Compound, Space group, Theory, Incompressibility [GPa], expt.
Cd2AsBr, P3m1, PET-OMat-S (machine-learned potential), 21, -
cubic perovskite lead(II) titanate, -, PET-OMat-S (machine-learned potential), 170, PbTiO3 (P4mm): bulk modulus = 81.56 GPa
InCa2Sb, Amm2, DFT-LDA, 45, -
NiFe2Cr2, Fmm2, PET-OMat-S (machine-learned potential), 176, -
fcc nickel, -, DFT (PBE), 199, bulk modulus = 186 GPa (300 K)
Al6NbTi, C2/m, PET-MAD-S 1.6 (machine-learned potential), 110, -
rock-salt vanadium(III) nitride, Fm-3m, DFT (PBE), 316, "VN (Fm-3m): bulk modulus = 268 GPa (single crystal, film, Voigt-Reuss-Hill average of measured single-crystal elastic constants)"
Sn2STe, R-3m, DFT (PBEsol), 53, -
TlGaTe2, P4/mmm, MACE-MPA-0 (machine-learned potential), 31, -
zinc-blende CdSe, F-43m, DFT (PBEsol), 52, CdSe (P63mc): bulk modulus = 53.2 GPa (ultrasonics)
bcc elemental tantalum, -, DFT (PBEsol), 209, bulk modulus = 196.3 GPa
Na (elemental sodium), I4/mmm, DFT (PBEsol), 8, Na (Im-3m): bulk modulus = 6.8 GPa (experimental value quoted from Kittel's table)
Sn3N4 (tritin tetranitride), P31c, DFT (PBEsol), 118, "Sn3N4 (γ, spinel, Fd-3m): bulk modulus = 149 GPa (equation of state)"
V7Ta3C6, P-62m, PET-MAD-S 1.6 (machine-learned potential), 242, -
CaSrHf2O6, Pmm2, DFT (PBE), 135, -
simple cubic elemental antimony, -, DFT (PBE), 55, Sb (R-3m): bulk modulus = 42 GPa (298 K)